First-principles data

MgMnFeF6 [P-421m] by r2SCAN+U -> theoretical density 3.81 g cm⁻³, E_compound − E_competing phases 8 meV atom⁻¹
CoYPH [P4/nmm, #129] by DFT (r2SCAN) -> calculated E_gap 0.00 eV
Au₂U [P6/mmm, #191] by DFT (r2SCAN) -> E_f -0.48 eV atom⁻¹
Li2SiO3 [Cmc21] by G₀W₀@r2SCAN -> minimum direct G0W0 band gap (r2SCAN starting point) 9.35 eV, difference between the direct and fundamental band gaps (G0W0 from r2SCAN) 0.36 eV
AgCuZnF6 [R-3] by DFT (r2SCAN) -> net magnetic moment μ 0.00 μB per atom
Zn₅NiLa₂ [P2₁/m, #11] by DFT (PBE) -> G-modulus 23.9 GPa, Young's modulus E 64 GPa
Be₂Li₃B₄ [C2/m, #12] by DFT (PBE) -> net magnetic moment μ 0.00 μB per atom
SnLi₂Rb₂O₄ [P2₁/c, #14] by DFT (r2SCAN) -> E_f -1.81 eV atom⁻¹
orthorhombic YMO [Pnma, #62] by DFT (r2SCAN) -> calculated E_gap 0.93 eV [lab value: YMnO3 (P63cm): optical gap = 1.35 eV (powder, absorption edge)]
YLuCl₃ [C2/m, #12] by HSEsol -> net magnetic moment μ 0.00 μB per atom
HgY₂O₂Cl₄ [P2₁, #4] by hybrid DFT (HSE06) -> calculated minimum direct band gap 4.36 eV
LaBa₂N₂ [P6₃/mmc, #194] by r2SCAN+rVV10 -> theoretical density 5.40 g cm⁻³, E_compound − E_competing phases 15 meV atom⁻¹, cohesive energy of the solid 4.64 eV atom⁻¹, density of states at the Fermi energy 0.40 per eV per atom
Rb4CrSe3 [Cc] by DFT (r2SCAN) -> largest local moment 3.35 μB, saturation magnetic polarisation Js 0.00 T, energy of the lowest non-ferromagnetic order relative to the ferromagnetic state -1 meV per magnetic atom
W₃Ta₃B₂P₄ [Amm2, #38], spin polarisation off by DFT (PBE) -> cell volume per atom 13.8 Å3/atom
ZrNi3 [Pmmn] by DFT (PBE) -> theoretical density 8.34 g cm⁻³, E_compound − E_competing phases 44 meV atom⁻¹, cohesive energy of the solid 5.55 eV atom⁻¹, density of states at the Fermi energy 0.47 per eV per atom [lab value: ZrNi3 (P63/mmc): density = 8.3 g/cm³]
Sb6O13 [Imm2] by DFT (r2SCAN) -> cell volume per atom 14.4 Å3/atom